We ran r2SCAN on pyrite-type SiN2 and found that its cell parameter a is 4.440 angstrom. Experimentally, SiN2 (Pa-3) has a = 4.437 Å.